Simulation summary

DFT-r2SCAN run on Ru, -1.6% equibiaxial strain in (0001) finished: density of states within about 0.2 eV of the Fermi energy = 0.741 states/eV per atom, mean carrier speed at the Fermi energy = 7.411 10⁵ m/s, ⟨σ∥⟩ (tension positive) = -12.15 GPa
DFT-PBEsol run on AgInAl5 in P4/mmm, on the lattice of AgInGa5 finished: density of states within about 0.2 eV of the Fermi energy = 0.373 states/eV per atom
DFT-HSE06 run on Nb3MoC4 in I4/mmm finished: calculated band gap Eg = 0.0 eV
Stillinger-Weber (force field) run on Cd2Zn3STe4 in R3m, [1-100], [11-20] shear strain component = +6.75% finished: strain energy = 8.549 meV/atom, τ = 1.489 GPa
DFT-r2SCAN run on NaCl-type LuBi finished: mean atomic volume = 30 A^3/atom
DFT-r2SCAN run on MgCdZn2Se2S2 in Cm finished: bulk modulus K = 61 GPa
DFT-HSE06 run on Nb6FeRh in Pm-3 finished: calculated band gap Eg = 0.0 eV
WC run on Si3CSe8 in C2 finished: electron effective mass m* = 0.89 m_e
DFT-r2SCAN run on Hg2Sn2P3Sb in C2 finished: mean atomic volume = 28 A^3/atom
DFT-PBEsol run on Na6CuS4 in P6_3mc finished: density of states within about 0.4 eV of the Fermi energy = 0.524 states/eV per atom, spin polarisation in the vicinity of the Fermi level = -20.51 %, maximum local spin moment = 0.295 μB
MACE-MPA-0 (machine-learned potential) run on KLiAuAs in R3m finished: formation energy per atom = -0.5 eV/atom
MS-PBEl run on Re4Fe7RhSi4 in P-43m finished: net magnetic moment μ = 0.7 Bohr magnetons per atom
DFT-PBEsol run on IrYF6 in R-3 (remark: doubtful) finished: lowest zone-center optical phonon frequency (negative if imaginary) = 68.88 cm-1
DFT-r2SCAN run on Cu2CdSnTe4 in Aem2 finished: formation energy per atom = -0.2 eV/atom
GW (G0W0 from r²SCAN) run on α-Zn3P2 in P4_2/nmc, -2% equibiaxial strain in (001) finished: calculated minimum direct energy gap = 0.856 eV [experimental value: unstrained Zn3P2 (P42/nmc): band gap 1.5 eV]
DFT-PBEsol run on La2AlTe in R-3m finished: ΘD (elastic) = 207.0 K
MACE-MPA-0 (machine-learned potential) run on InGe2 in I4/mmm (remark: doubtful: it relaxed to a cell whose proportions differ from the given one's by over 8%) finished: lowest zone-center optical phonon frequency (negative if imaginary) = 31.14 cm-1
OFR2 run on HfIr5In4 in P4/mmm finished: mean atomic volume = 17 A^3/atom
DFT-r2SCAN run on AgCd2AlS4 in Aem2 finished: mean atomic volume = 23 A^3/atom
DFT-PBEsol run on monoclinic Cu2SiS3, -1.5% equibiaxial strain in (001) finished: calculated band gap Eg = 1.2 eV [experimental value: unstrained Cu2SiS3 (Cc): band gap 2.56 eV (powder)]
GAM run on B2Al2P3Sb in Cm finished: formation energy per atom = 0.2 eV/atom
DFT-PBEsol run on Ag4CaBi2 in C2/m finished: formation energy per atom = -0.2 eV/atom
WC run on FrKLaAgCl6 in F-43m finished: calculated minimum direct energy gap = 3.617 eV
DFT-r2SCAN run on HfTi2Zn2Al2 in P2/m finished: calculated band gap Eg = 0.0 eV